Measurements on unstrained MoIr3 (P63/mmc) find a volume of 14.29 Å³/atom (diffraction). With OFR2, we obtain for MoIr3 [P63/mmc] (+2.4% biaxial strain in the (11-20) plane) a volume of 14.8 Å3/atom.